{"formula": "FePtPdNi", "sg": "Cmmm", "xc": "revPBE", "density of states within about 0.2 eV of the Fermi level [states/eV per atom]": 1.004, "spin polarisation near the Fermi level [%]": -52.52, "largest spin moment on one atom [μB]": 3.095}
{"formula": "ordered In₀.₅Ga₁.₅NAs", "sg": "Pm", "xc": "DFT (PBEsol)", "density of states within about 0.2 eV of the Fermi level [states/eV per atom]": 0.126}
{"formula": "CoNi₂Si₆", "sg": "I4/mmm", "case": "+0.5% biaxial strain in the (110) plane", "xc": "DFT (LDA)", "density of states within about 0.2 eV of the Fermi level [states/eV per atom]": 0.174}
{"formula": "NiCoAl₅", "sg": "R3m", "xc": "AM05", "density of states within about 0.2 eV of the Fermi level [states/eV per atom]": 0.462, "spin polarisation near the Fermi level [%]": -9.14, "largest spin moment on one atom [μB]": 0.569}
{"formula": "Au₂TiMoO₆", "sg": "P4/mmm", "case": "on the lattice of Ag2TiMoO6", "xc": "DFT (r2SCAN)", "remark": "doubtful", "density of states within about 0.2 eV of the Fermi level [states/eV per atom]": 0.197}
{"formula": "Pt", "xc": "rSCAN", "density of states within about 0.2 eV of the Fermi level [states/eV per atom]": 1.782, "mean Fermi velocity [10⁵ m/s]": 4.217}
{"formula": "BaAl4", "sg": "I4/mmm", "case": "at 2 GPa", "xc": "DFT (LDA)", "density of states within about 0.2 eV of the Fermi level [states/eV per atom]": 0.268}
{"formula": "CaPbNb₂O₆", "sg": "Amm2", "xc": "DFT (PBEsol)", "density of states within about 0.2 eV of the Fermi level [states/eV per atom]": 0.321}
{"formula": "FeB", "sg": "Pnma", "case": "+2% biaxial strain in the (010) plane, other dimensions held", "lab value": "unstrained FeB (Pnma): ordered moment 1.1 μB (for Fe, 4 K, magnetisation)", "xc": "DFT (PBEsol)", "density of states within about 0.2 eV of the Fermi level [states/eV per atom]": 0.823, "spin polarisation near the Fermi level [%]": -71.95, "largest spin moment on one atom [μB]": 1.231, "mean in-plane stress, positive in tension [GPa]": 12.41}
{"formula": "In₂Te₃", "case": "sheet, +2% biaxial strain in its plane", "xc": "PBEsol+D3(BJ)", "remark": "doubtful", "density of states within about 0.2 eV of the Fermi level [states/eV per atom]": 0.404}
{"formula": "Ba₂CdTeS₆", "sg": "I4/m", "case": "at 1.5 GPa", "xc": "vdW-DF-cx", "density of states within about 0.2 eV of the Fermi level [states/eV per atom]": 0.195}
{"formula": "TaNbCN", "sg": "R3m", "xc": "DFT (PBE)", "density of states within about 0.2 eV of the Fermi level [states/eV per atom]": 0.293, "mean Fermi velocity [10⁵ m/s]": 7.786}
{"formula": "ZrPb", "sg": "Pm3̄m", "case": "on the lattice of LiPb", "xc": "DFT (LDA)", "density of states within about 0.2 eV of the Fermi level [states/eV per atom]": 1.371}
{"formula": "PtNiSi", "sg": "P3m1", "xc": "DFT (LDA)", "density of states within about 0.2 eV of the Fermi level [states/eV per atom]": 0.391}
{"formula": "AuIn₂Sn₂", "sg": "I4/mmm", "xc": "DFT (PBEsol)", "density of states within about 0.2 eV of the Fermi level [states/eV per atom]": 0.424}
{"formula": "Hf₂Ti₂VN₅", "sg": "C2/m", "case": "+2% biaxial strain in the (001) plane", "xc": "DFT (PBE)", "density of states within about 0.2 eV of the Fermi level [states/eV per atom]": 0.392}
{"formula": "Cu₃Ag₃Sn₂", "sg": "P4mm", "xc": "RPBE", "remark": "doubtful", "density of states within about 0.2 eV of the Fermi level [states/eV per atom]": 0.323}
{"formula": "K₂Br₃", "sg": "R3̄c", "xc": "DFT (PBE)", "remark": "doubtful: it relaxed to a cell whose proportions differ from the given one's by over 8%", "density of states within about 0.2 eV of the Fermi level [states/eV per atom]": 1.605}
{"formula": "wüstite (FeO)", "case": "+3% uniaxial strain along [111]", "lab value": "FeO (Fm-3m): ordered moment 4.03 μB (for Fe, for the composition Fe₀.₉₉O, at 8 K, by neutron diffraction, on a powder)", "xc": "DFT (LDA)", "density of states within about 0.2 eV of the Fermi level [states/eV per atom]": 0.850, "mean Fermi velocity [10⁵ m/s]": 2.739, "spin polarisation near the Fermi level [%]": -59.96, "largest spin moment on one atom [μB]": 3.487}
{"formula": "ordered Hf₀.₅Ti₁.₅AlC", "sg": "P3m1", "xc": "DFT (LDA)", "density of states within about 0.2 eV of the Fermi level [states/eV per atom]": 0.354}
{"formula": "CoPd", "sg": "P6₃/mmc", "lab value": "CoPd (phase not stated): ordered moment 1.97 μB (for Co, neutron diffraction)", "xc": "DFT (r2SCAN)", "density of states within about 0.2 eV of the Fermi level [states/eV per atom]": 0.993, "mean Fermi velocity [10⁵ m/s]": 3.543, "spin polarisation near the Fermi level [%]": -74.79, "largest spin moment on one atom [μB]": 2.108}
{"formula": "NbWCSi", "sg": "Pmm2", "xc": "DFT (r2SCAN)", "density of states within about 0.2 eV of the Fermi level [states/eV per atom]": 0.422, "mean Fermi velocity [10⁵ m/s]": 4.093}
{"formula": "1T-VTe₂", "case": "+1% uniaxial strain along [0001]", "xc": "LDA (VWN)", "density of states within about 0.2 eV of the Fermi level [states/eV per atom]": 0.896, "mean Fermi velocity [10⁵ m/s]": 2.902, "largest spin moment on one atom [μB]": 0.000}
{"formula": "Ce₃Ga", "sg": "Pm3̄m", "xc": "DFT (PBEsol)", "density of states within about 0.2 eV of the Fermi level [states/eV per atom]": 3.193, "mean Fermi velocity [10⁵ m/s]": 1.361}
{"formula": "Ta₃W₅", "sg": "Pmmm", "xc": "DFT (r2SCAN)", "density of states within about 0.2 eV of the Fermi level [states/eV per atom]": 0.516}
{"formula": "VTiO₃", "sg": "Pm3̄m", "case": "at 4 GPa", "xc": "DFT (PBEsol)", "density of states within about 0.2 eV of the Fermi level [states/eV per atom]": 0.749, "spin polarisation near the Fermi level [%]": 98.80, "largest spin moment on one atom [μB]": 2.709}
{"formula": "Al3AsS3", "sg": "R3m", "xc": "DFT (PBE)", "density of states within about 0.2 eV of the Fermi level [states/eV per atom]": 0.430}
{"formula": "Hf2CSi", "sg": "R-3m", "xc": "LAK", "density of states within about 0.2 eV of the Fermi level [states/eV per atom]": 0.338, "mean Fermi velocity [10⁵ m/s]": 6.306}
{"formula": "LiMo3S6", "sg": "P-3m1", "xc": "DFT (LDA)", "density of states within about 0.2 eV of the Fermi level [states/eV per atom]": 0.556}
{"formula": "β-NiS", "case": "+1% biaxial strain in the (0001) plane", "xc": "RPBE", "density of states within about 0.2 eV of the Fermi level [states/eV per atom]": 0.481}
{"formula": "MnPdTi2O6", "sg": "R3", "xc": "DFT (PBE)", "remark": "doubtful", "density of states within about 0.2 eV of the Fermi level [states/eV per atom]": 0.839, "spin polarisation near the Fermi level [%]": 12.85}
{"formula": "BaZrGa₂Pb₂", "sg": "Amm2", "case": "on the lattice of CaZrGa2Pb2", "xc": "DFT (PBEsol)", "density of states within about 0.2 eV of the Fermi level [states/eV per atom]": 0.539}